compound & space group & case & experimental value & theory & V/N [Å³ per atom] \\
\hline
inverse perovskite Ca$_3$OSn & - & ε_[111] = -3%, uniaxial & unstrained Ca3OSn (Pm-3m): volume 22.59 Å³/atom (diffraction) & r2SCAN & 21.9 \\
silver aluminum selenide & P3m1, no. 156 & ε_[1$\bar{1}$00] = +0.5%, uniaxial & unstrained AgAlSe2 (I-42d): volume 23.83 Å³/atom (diffraction) & PBEsol & 20.9 \\
Nowotny–Juza lithium zinc arsenide & - & ε_[110] = +2%, uniaxial & - & SCAN+rVV10 & 17.1 \\
germanium disulfide & Fdd2, no. 43 & ε_[010] = -0.8%, uniaxial & unstrained GeS2 (Fdd2): volume 24.82 Å³/atom (diffraction) & PET-OMAD-S (machine-learned potential) & 27.2 \\